Hg<sub>2</sub>Be<sub>2</sub>STe<sub>3</sub> (Pmm2), -2% biaxial strain in the (001) plane; DFT-HSE06; calculated smallest direct gap 0.875 eV; energy relative to the unstrained cell 4.932 meV/atom; mean in-plane stress, positive in tension -1.557 GPa
W2SeS2Te (P1); HISS (remark: doubtful: it includes the strain energy of another functional's geometry); energy of mixing from W2S3Te and W2Se3Te in the Cm structure 4.814 meV/atom
GaAlBaTe<sub>4</sub> (P-42m); PBEsol+D3(BJ); formation energy -0.81 eV per atom
orthorhombic NiGe (Pnma), -3% uniaxial strain along [010]; r2SCAN+rVV10; volume 13.1 Å³ per atom [measured: unstrained NiGe (Pnma): volume = 13.40 Å³/atom (diffraction)]
GaAuV (P-62m); DFT (LDA) (remark: not the ground state); net magnetic moment 0.64 μB per atom
wurtzite GaN (P6<sub>3</sub>mc); PET-OMat-S (machine-learned potential); volume 11.8 Å³ per atom [measured: volume = 11.52 Å³/atom (diffraction)]
MoC (Cmcm); DFT-PBEsol (remark: without LO-TO splitting); highest zone-center phonon frequency 564 cm⁻¹
Ba4MgZn3Ge4 (I-42m); HSEsol; volume 26.1 Å³ per atom
Ta<sub>4</sub>W<sub>3</sub>Nb<sub>2</sub> (P-3m1); DFT-PBEsol; formation energy -0.06 eV per atom
Hf<sub>3</sub>Mg<sub>2</sub>GeO<sub>10</sub> (Cm); DFT-r2SCAN; mean electron effective mass 0.63 electron masses
Zn<sub>4</sub>PbSSe<sub>4</sub> (R3m); DFT-PBEsol (remark: without LO-TO splitting); highest zone-center phonon frequency 289 cm⁻¹
CdBaBO<sub>3</sub>F (P-6), on the lattice of BaZnBO3F; r2SCAN+D3(BJ)-ATM; lowest optical phonon at the zone centre (negative if imaginary) 72.61 cm⁻¹; mean electronic relative permittivity 3.081; long-wavelength refractive index (mean over directions) 1.755; birefringence (extraordinary less ordinary index) -0.044
Al<sub>3</sub>Ga<sub>2</sub>As<sub>5</sub> (Cm); DFT-HSE06; calculated smallest direct gap 2.231 eV
Bi<sub>3</sub>AuCu<sub>2</sub>Sr<sub>6</sub> (Immm), on the lattice of Ca6Cu2AuBi3; DFT-r2SCAN; mean distance to the nearest neighbour 3.254 Å; mean distance from the Sr site to its 8 nearest neighbours 3.264 Å
TiAg<sub>2</sub>Li<sub>2</sub>S<sub>4</sub> (I-42m); PBEsol+SOC (remark: doubtful: it includes the strain energy of another functional's geometry); formation energy -0.94 eV per atom
NbRuIrCo (Pmmm); DFT-r2SCAN; formation energy -0.31 eV per atom
AlInPAs (Pmm2), -2.4% biaxial strain in the (010) plane; r2SCANh; calculated band gap 1.76 eV
TaAs (I4<sub>1</sub>md), +1.5% uniaxial strain along [001]; HISS; calculated band gap 0.00 eV
CoTe (P6<sub>3</sub>/mmc); DFT (LDA); volume 16.8 Å³ per atom
Ag<sub>2</sub>SrSiS<sub>4</sub> (I222); DFT-PBEsol; transverse speed of sound in a polycrystal 2.071 km/s; elastic Debye temperature 250.4 K
H2InIBr4 (P1); rVV10 (remark: doubtful); hole mass (harmonic mean over directions) 1.165 m_e
ZnGa<sub>3</sub>Ir<sub>4</sub> (P4/mmm); DFT-r2SCAN; resistivity at 300 K 5.0 μΩ cm
La3AlC (Pm-3m); DFT-r2SCAN; density of states within about 0.2 eV of the Fermi level 0.625 states/eV per atom
Cd<sub>2</sub>Pb<sub>4</sub>Se<sub>3</sub>S<sub>3</sub> (C2); DFT-r2SCAN; mean distance from S to its 6 nearest neighbours 2.933 Å; mean distance from Se to its 6 nearest neighbours 2.994 Å
HfGeTe (P4/nmm); PET-OMAD-S (machine-learned potential); volume 20.8 Å³ per atom [measured: volume = 21.22 Å³/atom (diffraction)]
CuRh<sub>2</sub>Hf (Fm-3m); SevenNet-l3i5 (machine-learned potential) (remark: without LO-TO splitting); highest zone-center phonon frequency 183 cm⁻¹
InSbS2Se (P21/m); SCAN+rVV10; formation energy -0.40 eV per atom
Nb<sub>4</sub>CN<sub>3</sub> (Cmm2); DFT-r2SCAN; volume 11.0 Å³ per atom
Mg2CdZnO4 (I-42m); MACE-MPA-0+D3(BJ) (machine-learned potential); bulk modulus 112 GPa
RuLa<sub>2</sub>LiO<sub>6</sub> (C2/m); DFT-PBEsol (remark: not the ground state); volume 11.8 Å³ per atom [measured: RuLa2LiO6 (P21/c): volume = 12.20 Å³/atom (diffraction)]
Rb2TeSOF4 (Cm); DFT (LDA) (remark: doubtful: it includes the strain energy of another functional's geometry); energy of mixing from Rb2TeO2F4 and Rb2TeS2F4 in the C2/m structure 15.73 meV/atom
NbHf<sub>2</sub>CN<sub>2</sub> (I4/mmm); DFT-PBEsol; resistivity times mean free path, ρλ (in the basal plane) 6.839 10⁻¹⁶ Ω m²; resistivity times mean free path, ρλ (along c) 27.35 10⁻¹⁶ Ω m²; Poisson's ratio (Hill average) 0.240; longitudinal speed of sound in a polycrystal 6.637 km/s; transverse speed of sound in a polycrystal 3.882 km/s; elastic Debye temperature 570.5 K